DFT results

Within r2SCAN+D3(BJ), chalcopyrite MgSnAs2 is found to have a compression modulus of 56 GPa.

rhombohedral ZrSSe (R3m) was studied in r2SCAN+D3(BJ), where its computed bandgap energy equals 0.41 eV. As measured, ZrSSe (P-3m1) has a band gap of 1.46 eV (single crystal, n-type, approximate).

monoclinic NaLi3H8N4 (C2) (under 4.5 GPa) was studied in PBEsol, where its average electron effective mass equals 0.52 m_e.

Within HSE06@PBE, LiBiPb2O6 (R3) (-1.5% biaxial strain in the (0001) plane) (remark: doubtful: the step to a band edge, which was taken from another method's bands, may not hold here) is found to have a computed bandgap energy of 1.40 eV.

Within LDA, Hf2ZrS6 (P-3m1) (+3% shear strain between [11-20] and [1-100]) (remark: doubtful) is found to have an average electron effective mass of 0.49 m_e.

trigonal In2AlAs3 (P3m1) was studied in WC, where its computed bandgap energy equals 0.15 eV.

tetragonal tantalum metal (P4_2/mnm) (uniaxially strained by -1% along [001]) was studied in PBEsol, where its lattice constant a equals 10.15 angstrom, its lattice constant c equals 5.228 angstrom, its density ρ equals 16.72 g/cm³, its average nearest-neighbor distance equals 2.699 angstrom, its shortest Ta–neighbor distance in the first coordination shell equals 2.608 angstrom and its longest center-to-vertex distance in the Ta coordination polyhedron equals 3.331 angstrom. When unstrained Ta (β, P42/mnm) is measured, a = 10.194, c = 5.313 Å and the density is 16.326 g/cm³.

cubic silver(I) selenide (Ag2Se) (Pn-3m) was studied in LDA, where its hole conductivity effective mass (directional harmonic mean) equals 0.631 m_e, its elastic constant C11 equals 50.30 GPa, its elastic constant C12 equals 51.99 GPa and its elastic constant C44 equals -3.40 GPa. In the lab, Ag2Se (P212121) shows a hole mass of 0.54 m_e.

monoclinic Tl3AsSe2S (Cm) (uniaxially strained by +0.8% along [001]) was studied in PET-OMAD-S (machine-learned potential), where its strain energy per atom equals 0.102 meV per atom and its uniaxial stress (tension positive) equals 0.153 GPa.

Within r2SCAN, tetragonal magnesium hafnate (MgHfO3) (P4mm) is found to have a cell volume per atom of 13.7 Å3/atom.

Within PW91, orthorhombic PTO (PbTiO3) (Amm2) (constrained to the BaTiO3 lattice) is found to have a computed smallest direct gap of 2.315 eV.

orthorhombic dicalcium cuprate (Ca2CuO3) (Immm) ([001], [100] shear strain component = +1.2%) was studied in SCAN, where its computed bandgap energy equals 0.00 eV. In experiments on unstrained Ca2CuO3 (Immm), the band gap is 1.7 eV (electron spectroscopy).

Within PBE, cubic lanthanum disilicate (La2Si2O7) (Fd-3m) (uniaxially strained by -1.6% along [001]) is found to have a minimum optical phonon frequency ω_min at the Γ point (imaginary modes negative) of 39.21 1/cm.

YBiSbO4Br (I4/mmm) (+0.75% biaxial strain in the (001) plane) was studied in PBEsol, where its ε_⊥ (normal to the (001) plane) equals -0.636 %.

Within PBEsol, marcasite-type nickel diarsenide (-0.8% biaxial strain parallel to (001)) is found to have an electronic density of states near the Fermi level (within about 0.2 eV) of 0.385 states/eV per atom, a strain energy per atom of 1.373 meV per atom and a mean in-plane stress σ_∥ (positive = tensile) of -1.651 GPa.

Within GFN1-xTB (tight binding), hexagonal WMoS4 (P-6m2) (uniaxially strained by -2.4% along [11-20]) is found to have a strain energy per atom of 5.600 meV per atom and a uniaxial stress (tension positive) of -4.426 GPa.